According to r2SCAN+SOC, tetragonal CuHg2AlS4 (space group I-42m, tetragonal) has a volume per atom of 22 Å³/atom.
At the rVV10 level, monoclinic Sc3HF2Br3I3 (space group Cm, monoclinic) shows a volume per atom of 23 Å³/atom.
At the HISS level, orthorhombic Al3GaPNAs2 (space group Amm2, orthorhombic) shows a volume per atom of 19 Å³/atom.
At the GGA-PBEsol level, tetragonal CoRh3Sn8 (space group P422, tetragonal) shows a volume per atom of 19 Å³/atom.
According to PET-OMat-S (machine-learned potential), tetragonal ordered AlP0.8As0.2 (space group I-4m2, tetragonal) has a volume per atom of 21 Å³/atom.
At the r²SCAN level, cubic CoCu (space group Pm-3m, cubic) shows a volume per atom of 11 Å³/atom.
According to LDA, N2S3O2 (space group C2/c) has a volume per atom of 15 Å³/atom.
As measured, CdSnF6 (R-3) has a volume of 15.06 Å³/atom (diffraction). At the PET-MAD-S 1.6 (machine-learned potential) level, CdSnF6 (space group Fm-3m) shows a volume per atom of 18 Å³/atom.
At the EAM (force field) level, cubic Pt3Al (space group Fm-3m, cubic) shows a volume per atom of 16 Å³/atom.
According to GGA-PBEsol, tetragonal ScTiAg4Al2 (space group P4/mmm, tetragonal) has a volume per atom of 17 Å³/atom.
According to PET-MAD-S 1.6 (machine-learned potential), Ca2HfZrSbP3 (space group Pm) (at 4 GPa) has a volume per atom of 22 Å³/atom.
At the GGA-PBEsol level, In5Ga (space group C2/m) shows a volume per atom of 24 Å³/atom.
As measured, unstrained Ag3In (Pm-3m) has a volume of 17.79 Å³/atom (diffraction). At the GGA-PBEsol level, alpha′-Ag3In (space group Pm-3m) (+1% uniaxial strain along [111]) (remark: doubtful: the k-mesh, or the interpolation on it, may be too coarse) shows a volume per atom of 18 Å³/atom.
According to GGA-PBEsol, tetragonal Pd3AgCu2 (space group P4/mmm, tetragonal) has a volume per atom of 14 Å³/atom.
At the PET-MAD-S 1.6 (machine-learned potential) level, Na3H2At (space group I4/mmm) shows a volume per atom of 21 Å³/atom.
According to r²SCAN, Mg2HfO4 (space group Imma) has a volume per atom of 12 Å³/atom.
According to AM05, tetragonal BaMgSF2 (space group P4mm, tetragonal) has a volume per atom of 19 Å³/atom.
According to PET-OMat-S (machine-learned potential), In5AlP4As2 (space group P3m1) has a volume per atom of 26 Å³/atom.
According to SOGGA, cubic ordered Nb0.75Ta0.25 (space group Fm-3m, cubic) has a volume per atom of 17 Å³/atom.
At the GGA-PBEsol level, Cs4Cu3Ag (space group Pmm2) shows a volume per atom of 37 Å³/atom.
Experimentally, CsAgBr2 (Cmcm) has a volume of 33.86 Å³/atom (diffraction). At the GGA-PBEsol level, rhombohedral CsAgBr2 (space group R-3m, rhombohedral) shows a volume per atom of 32 Å³/atom.
At the r²SCAN level, chalcopyrite MgGeAs2 (at 1.5 gigapascals) shows a volume per atom of 24 Å³/atom.
At the GGA-PBEsol level, Mn2OsC6As6 (space group P-31m) shows a volume per atom of 20 Å³/atom.
According to LDA, MgHfPtZn (space group F-43m) has a volume per atom of 16 Å³/atom.